Simulation summary

HfPtNiIn (space group F-43m) was studied in MACE-MPA-0 (machine-learned potential), where its lowest ω_opt(Γ) (< 0 if imaginary) equals 57.48 1/cm. MnFe6Ge6 (space group P6/mmm) was studied in MACE-MPA-0 (machine-learned potential), where its lowest ω_opt(Γ) (< 0 if imaginary) equals 51.58 1/cm. Ti2PtAl3 (space group P6_3/mmc) was studied in EAM (force field) (remark: doubtful: it relaxed to a cell whose proportions differ from the given one's by over 8%), where its lowest ω_opt(Γ) (< 0 if imaginary) equals -58.36 1/cm. AuAgIn (space group I4mm) was studied in MACE-MPA-0 (machine-learned potential), where its lowest ω_opt(Γ) (< 0 if imaginary) equals 79.26 1/cm. Within PBEsol, Ti2ZnAl (space group P4/mmm) is found to have a lowest ω_opt(Γ) (< 0 if imaginary) of 161.2 1/cm. Within rVV10, Mg2Al2S2Se3 (space group P-3m1) is found to have a lowest ω_opt(Γ) (< 0 if imaginary) of 38.49 1/cm. PdAl4Si (space group I4_1/amd) was studied in PBEsol, where its lowest ω_opt(Γ) (< 0 if imaginary) equals 127.8 1/cm. KLaSSe (space group R3m) was studied in PET-MAD-S 1.6 (machine-learned potential), where its lowest ω_opt(Γ) (< 0 if imaginary) equals 95.36 1/cm. Within PBEsol, chalcopyrite zinc germanium nitride is found to have a lowest ω_opt(Γ) (< 0 if imaginary) of 166.3 1/cm, an average ε_∞ of 6.128 and an isotropically averaged refractive index n(λ → ∞) of 2.475. Experiment gives ZnGeN2 (alloy, P63mc) a refractive index of 2.35 (film, at 632.8 nm, rutile prism coupling). Hf4C2AsTe (space group P-6m2) was studied in SevenNet-l3i5 (machine-learned potential), where its lowest ω_opt(Γ) (< 0 if imaginary) equals 47.89 1/cm. Within PBEsol, Mg2Zn3S3Te2 (space group R3m) is found to have a lowest ω_opt(Γ) (< 0 if imaginary) of 27.34 1/cm. ScPtNiSn (space group F-43m) was studied in PBEsol, where its lowest ω_opt(Γ) (< 0 if imaginary) equals 53.80 1/cm. Within MACE-MPA-0 (machine-learned potential), Co5CuGa4 (space group P4/mmm) is found to have a lowest ω_opt(Γ) (< 0 if imaginary) of 77.39 1/cm. Mg3Y3Pd2Au (space group P-62m) was studied in PET-MAD-S 1.6 (machine-learned potential), where its lowest ω_opt(Γ) (< 0 if imaginary) equals 71.27 1/cm. Y4CN (space group Imma) was studied in PBEsol, where its lowest ω_opt(Γ) (< 0 if imaginary) equals 110.9 1/cm. Ta2WMoC4 (space group P3m1) was studied in PBEsol, where its lowest ω_opt(Γ) (< 0 if imaginary) equals 94.95 1/cm.